{"formula": "chalcopyrite silver indium telluride", "xc": "hybrid DFT (HSE06)", "calculated band gap [eV]": 0.95, "measured": "band gap = 0.96 eV"}
{"formula": "α-tin monosulfide", "xc": "DFT (r2SCAN)", "total magnetic moment per atom [μ_B/atom]": 0.00}
{"formula": "CsLa3SbTe", "sg": "No. 139", "xc": "DFT-PBE", "mean atomic volume [Å³ per atom]": 44.3}
{"formula": "Pd3HgH", "sg": "Pm-3m", "case": "(100) surface", "xc": "r2SCAN+rVV10", "surface energy γ [J/m2]": 1.54}
{"formula": "La2Pt2InPbGe2", "sg": "No. 71", "xc": "DFT (r2SCAN)", "total magnetic moment per atom [μ_B/atom]": 0.00}
{"formula": "Al2O3: α-Al2O3 with 1 N added and 3 O removed, in charge state +1, structure c967f7", "xc": "Our DFT code (PBEsol)", "energy relative to the initial configuration [eV]": -0.21}
{"formula": "WS2 with 34% WSe2, doped with 10^20.7 cm⁻³ Nb, grown at 1100 °C with anion share 0.5", "xc": "VASP (PBEsol with hybrid band edges)", "log₁₀(p/cm⁻³)": 20.70, "log10 of the solubility limit in cm⁻³": 20.51, "supersaturation Δμ [eV]": 0.130}
{"formula": "cadmium hydroxide", "sg": "No. 164", "xc": "hybrid DFT (HSE06)", "calculated band gap [eV]": 3.43, "measured": "Cd(OH)2 (P-3m1): band gap = 4.45 eV (nanostructure, 40 nm, optical absorption)"}
{"formula": "TlPb2O2Br", "sg": "No. 63", "case": "(010) facet", "xc": "HSE06, with the vacuum from r2SCAN+rVV10", "HSE06 ionization potential [eV]": 4.97, "depth of the HSE06 conduction band edge below the vacuum level at the most stable surface [eV]": 2.09}
{"formula": "Hf2WB6", "sg": "R-3m", "xc": "DFT (r2SCAN)", "mean atomic volume [Å³ per atom]": 9.4}
{"formula": "Lu2Ru5B4", "sg": "No. 69", "xc": "DFT (r2SCAN)", "E_f [eV per atom]": -0.52}
{"formula": "NbOI2", "sg": "C2", "xc": "r2SCAN+rVV10", "theoretical density [g/cm3]": 5.55, "decomposition energy (negative if stable) [meV atom⁻¹]": -34, "E_coh per atom [eV per atom]": 4.60}
{"formula": "Pa2NiIn4Te2", "sg": "No. 119", "xc": "DFT (r2SCAN)", "largest atom-resolved magnetic moment [μ_B]": 0.93, "saturation magnetisation μ_0M_s [T]": 0.00, "absolute value of the spin polarization at E_F [%]": 0.0, "lowest energy among non-FM spin configurations, referenced to FM [meV per magnetic atom]": -9}
{"formula": "YCuS2", "sg": "No. 62", "xc": "r2SCAN+rVV10", "total magnetic moment per atom [μ_B/atom]": 0.00}
{"formula": "Si: the Si(001) surface with 1 Al, 2 O and 1 H added, structure 709ccd", "xc": "DFT (r2SCAN)", "energy relative to the initial configuration [eV]": -0.10}
{"formula": "Mg3PCl3", "sg": "Pm-3m", "xc": "hybrid DFT (HSE06)", "calculated band gap [eV]": 3.30}
{"formula": "silver dichromate", "sg": "No. 2", "xc": "r2SCAN+U", "mean atomic volume [Å³ per atom]": 13.7, "measured": "volume = 13.74 Å³/atom (diffraction)"}
{"formula": "MgO/NiO/NiO/Au(100) under 2% compressive strain", "xc": "PBE+U", "electron work function [eV]": 3.64, "E_order [meV]": 73.1, "overlayer stress [N/m]": -8.32, "work of separation [J/m2]": 0.331}
{"formula": "GeF2", "sg": "P212121", "case": "(011) surface", "xc": "r2SCAN+rVV10", "surface energy γ [J/m2]": 0.22}
{"formula": "tin selenohypodiphosphate", "sg": "No. 7", "xc": "r2SCAN+rVV10", "E_f [eV per atom]": -0.30}
{"formula": "solid solution of 9 mol% GaN in AlN, Mg-doped at a level of 10^15.2 cm⁻³, grown under hydrogen (10^0 bar, 1125 °C, anion share 1) and thermally annealed at 1125 °C", "xc": "Our DFT code (r2SCAN)", "remark": "hydrogen from H2 or its compound with the anion, whichever gives it the lower chemical potential", "Fermi level position at 300 K [eV]": 0.306, "thermal ionisation energy of the acceptor [eV]": 0.300}
{"formula": "NaLaPd2", "sg": "Fm-3m", "xc": "DFT (r2SCAN)", "total magnetic moment per atom [μ_B/atom]": 0.00}
{"formula": "Ge:As (100 nm, 8×10¹⁹ cm⁻³) on Ge:Ga (1×10¹⁷ cm⁻³) after 800 °C/0.028 s annealing", "xc": "VASP (PBE)", "activated dopant concentration at the surface [10¹⁹ cm⁻³]": 6.68}
{"formula": "⅓ H + ⅓ OH + ⅓ SH on Si(111) at +2% strain", "xc": "VASP (HSE06)", "surface ionization potential [eV]": 5.14, "electron affinity [eV]": 4.11}
{"formula": "melilite-type Ca2ZnSi2O7", "xc": "DFT (r2SCAN)", "total magnetic moment per atom [μ_B/atom]": 0.00}
{"formula": "CsLuMgSe3", "sg": "No. 63", "xc": "r2SCAN+rVV10", "E_f [eV per atom]": -1.79}
{"formula": "Ba2PtAg", "sg": "Pmn21", "xc": "DFT (r2SCAN)", "mean atomic volume [Å³ per atom]": 32.3}
{"formula": "YRh3B2", "sg": "No. 191", "case": "(10-11) facet", "xc": "r2SCAN+rVV10", "surface energy γ [J/m2]": 2.20}
{"formula": "ZnPoO3", "sg": "No. 99", "xc": "r2SCAN+D4", "theoretical density [g/cm3]": 8.24}
{"formula": "Ta2MoB6", "sg": "P6/mmm", "xc": "DFT (r2SCAN)", "E_f [eV per atom]": -0.55}
{"formula": "BaBe3O4", "sg": "No. 190", "case": "(0001) facet, another termination", "xc": "r2SCAN+rVV10", "surface energy γ [J/m2]": 1.32}
{"formula": "Zr2RePd", "sg": "Fm-3m", "xc": "r2SCAN+rVV10", "E_f [eV per atom]": -0.47}